Crystal & Symmetry & Functional & Remark & Result & experimental value \\
\hline
CsLiSe$_3$Th & Cmcm, No. 63 & r2SCAN & - & net moment 0.00 μB/atom & - \\
Na4SiO4 & Cmcm & HSE06 & - & net moment 0.00 μB/atom & - \\
silver chloride & R3m, No. 160 & r2SCAN & - & density 5.12 g/cm³; energy above competing phases 35 meV/atom; cohesive energy 2.69 eV/atom & AgCl (Fm-3m): cohesive energy = 127 kcal/mol (six-coordinate structure); AgCl (face centered cubic, Fm-3m): density = 5.56 g/cm³ \\
magnesium alanate & P$\bar{3}$m1, No. 164 & G0W0 with the Bethe-Salpeter equation (from r2SCAN) & - & energy of the lowest direct exciton by G0W0 and the Bethe-Salpeter equation 7.10 eV; calculated binding energy of the exciton that the optical gap counts 0.94 eV & - \\
CuNaSe & P4/nmm, No. 129 & HSEsol & - & calculated band gap 1.17 eV & - \\
BaDy$_2$NiO$_5$ & Immm, No. 71 & r2SCAN+U & 4f moments left out & largest atomic moment 1.60 μB; magnetisation 0.00 T; lead of parallel spins over the best other order -58 meV per magnetic atom & - \\
MgO$_4$Sc$_2$ & Imma, No. 74 & PBE & - & volume 12.0 Å³/atom & - \\
lead iodide & R$\bar{3}$m, No. 166 & PBE & - & calculated band gap 2.45 eV & PbI2 (P-3m1): band gap = 2.3 eV \\
BrIrTe & P2$_1$/m, No. 11 & r2SCAN+D4 & - & density 8.69 g/cm³; energy above competing phases 36 meV/atom & - \\
AsBeCsO$_4$ & F$\bar{4}$3m, No. 216 & r2SCAN & - & calculated band gap 4.93 eV & - \\
Fe$_8$Nb$_2$YZr$_2$ & P6/mmm, No. 191 & r2SCAN & the magnetic order is undecided & largest atomic moment 2.78 μB; magnetisation 0.00 T; size of the spin polarisation at Fermi level 0.0 %; lead of parallel spins over the best other order -2.6 meV per magnetic atom & - \\
MgRuSi & P$\bar{6}$2m, No. 189 & r2SCAN & - & density 5.87 g/cm³; cohesive energy 4.68 eV/atom; states at Fermi level 0.414 per eV per atom & - \\
demicheleite-(Cl) (BiSCl) & Pnma & DD-RSH-CAM with spin-orbit coupling & - & calculated band gap 2.22 eV & band gap = 1.89 eV (SbSI type) \\
BrI$_3$Pb$_3$S & P2$_1$/m, No. 11 & r2SCAN+rVV10 & - & energy of formation -0.79 eV/atom & - \\
RbLiSi2O5 & Cc & r2SCAN & - & electronic permittivity by r2SCAN 2.10 & - \\
NiCrF6 & Fm-3m & r2SCAN+U & - & net moment 0.50 μB/atom & - \\
BaSSe$_2$Ti & Cmc2$_1$, No. 36 & r2SCAN+rVV10 & - & net moment 0.00 μB/atom & - \\
B$_2$Co$_3$Y & P6/mmm, No. 191 & r2SCAN & - & volume 10.7 Å³/atom & volume = 11.11 Å³/atom (diffraction) \\
Be$_4$MnTi & F$\bar{4}$3m, No. 216 & r2SCAN & - & density 3.90 g/cm³; cohesive energy 4.15 eV/atom; states at Fermi level 0.253 per eV per atom & - \\
pyrochlore Lu$_2$O$_7$V$_2$ & Fd$\bar{3}$m, No. 227 & r2SCAN & - & net moment 0.18 μB/atom & saturation moment per atom = 0.169 μB (pyrochlore, 4.2 K) \\
CuPbS$_3$Sc & Cmcm, No. 63 & r2SCAN & - & net moment 0.00 μB/atom & - \\
CCl$_2$N$_2$Sr$_2$ & C2/m, No. 12 & PBE & - & net moment 0.00 μB/atom & - \\
FrIO4 & I41/a & r2SCAN & - & volume 22.9 Å³/atom & - \\
niobium oxynitride & P3m1, No. 156 & r2SCAN+rVV10 & - & net moment 0.00 μB/atom & - \\
NaFeO2 & C2/c & r2SCAN+U & - & energy of formation -1.69 eV/atom & Na2Fe2O4 (phase not stated): formation enthalpy = -1330.5 kJ/mol (298 K) \\
RbTl2I3 & I4/mmm & HSEsol & - & net moment 0.00 μB/atom & - \\
LaLiPbPt & F$\bar{4}$3m, No. 216 & PBE & - & density 10.32 g/cm³; energy above competing phases 66 meV/atom; cohesive energy 4.28 eV/atom; states at Fermi level 0.00 per eV per atom & - \\
BaSrAuSb & F-43m & PBE & - & net moment 0.00 μB/atom & - \\
CsNi3F12 & P-3 & r2SCAN+U & - & volume 14.1 Å³/atom & - \\
MnS3 & R-3 & PBE & - & net moment 0.00 μB/atom & - \\
CdI2-type magnesium chloride & - & vdW-DF-cx & - & density 2.32 g/cm³; energy above competing phases -978 meV/atom & MgCl2 (rhombohedral, R-3m): density = 2.32 g/cm³ \\
F$_7$Mo$_2$ & Cmcm, No. 63 & r2SCAN+U & - & energy of formation -2.68 eV/atom & - \\